| Compound | Space group | Case | Theory | Remark | Calculated electronic band gap [eV] | measured |
|---|---|---|---|---|---|---|
| InGaS3 | Cmc21 | - | HSE06+D3(BJ) | - | 2.86 | InGaS3 (P61): band gap 2.73 eV (imaging spectroscopic ellipsometry) |
| ordered Sn0.125Ge0.125Si0.75 | Pmm2 | - | GFN1-xTB (tight binding) | - | 0.15 | - |
| Ge4SF6 | R3 | at 1.5 GPa | PBEsol+D3(BJ) | - | 2.75 | - |
| YNi2GeP | I4mm | on the lattice of YRu2GeP | HSE | - | 0.00 | - |
| LuScIn | P4/nmm | - | HISS | - | 0.00 | - |
| NbAs2 | C2/m | +1.5% biaxial strain in the (001) plane | r2SCANh+SOC | doubtful | 0.15 | unstrained NbAs2 (C2/m): band gap 0 eV (a metal, no gap) |
| Ag2SiSe3 | P21/c | on the lattice of Ag2SiS3 | GGA-PBEsol | - | 0.64 | - |
| Hf5BN4 | I4/m | - | HSE | - | 0.00 | - |
| BiGaO2S | P4mm | - | DD-r2SCANH | - | 2.79 | - |
| AsSeCl | P3m1 | at 3 GPa | HSE06+D3 | - | 1.57 | - |
| K3SbTe3 | R3m | - | DFT-LDA | - | 0.62 | - |
| B2NAs | R3m | - | DFT-LDA | - | 0.00 | - |
| ordered CdGe0.5Si0.5As2 | I-4 | - | r2SCAN+D3(BJ) | - | 0.58 | - |
| CdAl2SeTe3 | P1 | - | GGA-PBEsol | - | 1.67 | - |
| Ga2AlBSb4 | P-42m | - | r²SCAN | - | 0.20 | - |
| CaH2 | Fm-3m | - | r2SCANh | - | 1.15 | - |